* Sn3PbO8 (Pm): SevenNet-0 (machine-learned potential) atomic volume 12.6 Å³ per atom
* Zr2Ge (P4/nmm): DFT-r2SCAN atomic volume 20.2 Å³ per atom
* scandium orthoaluminate (R3c): DFT-r2SCAN atomic volume 9.8 Å³ per atom; vs experiment: ScAlO3 (Pnma): volume = 9.30 Å³/atom (diffraction)
* Rh3Zn (P4/mmm): DFT-r2SCAN atomic volume 13.6 Å³ per atom
* MgYZnGe2 (P3m1): WC atomic volume 21.0 Å³ per atom
* BaRh3B2 (P6/mmm), (0001) plane strained biaxially by +1%: r²SCAN+SOC atomic volume 14.3 Å³ per atom
* TiWNbC3 (P3m1): r²SCAN+rVV10 atomic volume 10.5 Å³ per atom
* In2GaTe2Se (P-3m1), +1.5% biaxial strain in the (11-20) plane: DFT (LDA) atomic volume 25.9 Å³ per atom